Simulation summary

PtAgCuAl (F-43m), on the lattice of NiAgCuAl by MS2 → density of states within about 0.2 eV of the Fermi level 0.286 states/eV per atom, mean Fermi velocity 11.40 10⁵ m/s
GeSb2Se4 (I-4m2) by PBEsol → volume 25.4 Å³ per atom
TaTiGe2Si2 (F222) by LAK → density of states within about 0.2 eV of the Fermi level 0.273 states/eV per atom
In3Ga2AlP6 (C2) by HSEsol → calculated band gap 2.00 eV
PbZnSe2 (I4/mcm) by PET-MAD-S 1.6 (machine-learned potential) → energy of formation -0.62 eV per atom
Ta (Fm-3m) by revPBE → density of states within about 0.2 eV of the Fermi level 1.229 states/eV per atom, mean Fermi velocity 5.463 10⁵ m/s
ScGaAlN3 (P3m1) by GW (G₀W₀@PBE) → calculated smallest direct gap 3.206 eV
Cu2MnN2 (P-3m1) by PBEsol → energy of formation 0.17 eV per atom
KH3F4 (R-3c), +3% [1-100] uniaxial strain by PBE → energy relative to the unstrained cell 0.930 meV/atom, uniaxial stress, positive in tension 0.754 GPa
SmCo2Sn2 (P4/nmm) by PBE → volume 19.7 Å³ per atom
AlB2N2P (Imm2) by PBEsol → energy of formation -0.70 eV per atom
Al2CoNi (P4/mmm) by PBEsol → density 6.191 g/cm³, mean distance to the nearest neighbour 2.457 Å, lattice constant a 2.827 Å, lattice constant c 5.757 Å, mean distance from the Al site to its 14 nearest neighbours 2.627 Å
ZnCuO2 (P4/mmm), on the lattice of ZnCdO2 by PBEsol → density of states at the Fermi level 0.451 states/eV per atom, mean Fermi velocity 4.033 10⁵ m/s, largest spin moment on one atom 0.000 μB
Co3Ni4Ge4 (P3m1), +1% biaxial strain in the (11-20) plane by PBEsol → volume 12.0 Å³ per atom
ThCr2Si2-type BaRu2As2, ε_biax = -2.25% in the (001) plane by PBE → density of states within about 0.2 eV of the Fermi level 0.441 states/eV per atom, energy relative to the unstrained cell 11.11 meV/atom, mean in-plane stress, positive in tension -3.488 GPa
RbAgBr2 (P-3m1) by PBE → volume 32.4 Å³ per atom
TaW2 (I4/mmm) by PBE → volume 16.7 Å³ per atom
Mg2GeTiO6 (Cc) by SevenNet-l3i5+D3(BJ) (machine-learned potential) (remark: without LO-TO splitting) → top optical phonon 887 cm⁻¹
ZnSiO3 (zinc metasilicate) (Imm2), -3% [010] uniaxial strain by PBE → lattice constant a 2.791 Å, lattice constant b 10.69 Å, lattice constant c 5.957 Å, density 5.285 g/cm³, mean distance to the nearest neighbour 1.838 Å, shortest distance from Zn to its first shell of neighbours 1.993 Å [experiment: unstrained ZnSiO3 (amorphous): density 3.86 g/cm³ (glass)]
Fe2PBr (P4mm), non-spin-polarized by LDA (VWN) (remark: doubtful: it includes the strain energy of another functional's geometry) → energy relative to the ferromagnetic start -151.5 meV per Fe atom
alpha-iron(II) sulphate by PBE+U → net moment 0.67 μB per atom
zinc-blende ZnS, ε_biax = +3% in the (001) plane by Stillinger-Weber (force field) → energy relative to the unstrained cell 9.213 meV/atom, mean in-plane stress, positive in tension 2.624 GPa
SrTiO3 (strontium titanium trioxide) (Amm2), +3% [001] uniaxial strain by PBE → longest distance from Sr to its first shell of neighbours 3.120 Å, mean transverse strain -0.417 %
CsInCl4 (R-3m) by SevenNet-l3i5 (machine-learned potential) → lowest optical phonon at the zone centre (negative if imaginary) -110.8 cm⁻¹
B2 ScPt (Pm-3m) by PET-OMat-S (machine-learned potential) → volume 18.1 Å³ per atom [experiment: volume 17.45 Å³/atom (diffraction)]
CoCrV2O8 (C2/m) by r2SCAN → largest spin moment on one atom 3.000 μB
FeIr3Sn4 (R3), ε_biax = +1.6% in the (0001) plane by PBEsol (remark: not the ground state) → strain normal to the (0001) plane -2.486 %
Ba2ZrTiO6 (P4mm), +3% biaxial strain parallel to (110), zero out-of-plane strain by PBE → mean in-plane stress, positive in tension 7.395 GPa
CsTiCl3 (cesium trichlorotitanate(III)) (P63/mmc), ε_biax = -1.5% in the (0001) plane by PET-OMat-S (machine-learned potential) → volume 28.2 Å³ per atom
CsRbCl2 (P4/mmm) by PBEsol → shear modulus (Hill average) 11.22 GPa, Young's modulus (Hill average) 28.21 GPa, elastic constant C11 33.53 GPa, elastic constant C12 15.64 GPa, elastic constant C13 8.81 GPa
hexagonal perovskite rubidium nickel trichloride, ε_biax = -1% in the (0001) plane by PET-OMat-S (machine-learned potential) → energy relative to the unstrained cell 0.645 meV/atom, mean in-plane stress, positive in tension -0.410 GPa
GaAl2As3 (P3m1) by PBEsol (remark: without LO-TO splitting) → top optical phonon 369 cm⁻¹